1. 4H-cadmium iodide [P6₃mc]: HSE06 calculated energy band gap 3.20 eV [expt.: band gap 3.2 eV (an indirect gap, at an unstated temperature, by optical absorption, on a single crystal)]
2. B₄Ir₄La [P4₂/n]: r2SCAN calculated energy band gap 0.00 eV
3. O₆Pb₃W [R3]: HSE06 calculated energy band gap 3.00 eV
4. FeH₈SrZn₂ [P3̄m1]: HSE06 calculated energy band gap 3.47 eV
5. LaNO₄Th₂ [Cm]: HSE06 calculated energy band gap 2.96 eV
6. BaFNaPt [P4/nmm]: HSE06 calculated energy band gap 1.80 eV
7. C₅F₃K [P3̄]: r2SCAN+rVV10 calculated energy band gap 2.16 eV
8. Y7ScO12 [I212121]: HSE06 calculated energy band gap 5.69 eV
9. Ge₅Mn₂O₁₂ [P1̄]: r2SCAN+U+rVV10 calculated energy band gap 2.52 eV
10. potassium perchlorate [I4₁/a]: HSE06 calculated energy band gap 7.77 eV [expt.: KClO4 (Pnma): band gap 6.0 eV (approximate value)]
11. S₄SiSr₂ [Ama2]: HSE06 calculated energy band gap 4.44 eV [expt.: S4SiSr2 (monoclinic P21/m): band gap 4.35 eV (powder, diffuse reflectance)]
12. Au₂InYb [Fm3̄m]: PBE calculated energy band gap 0.00 eV
13. AlBBaO₄ [P6₃]: DD-r2SCANH with spin-orbit coupling calculated energy band gap 8.00 eV
14. YBeZrN3 [Cmcm]: r2SCAN calculated energy band gap 0.72 eV
15. potassium stannate [Cmc2₁]: HSE06 calculated energy band gap 3.99 eV
16. BiF₆GaK₂ [P2/m]: r2SCAN calculated energy band gap 0.42 eV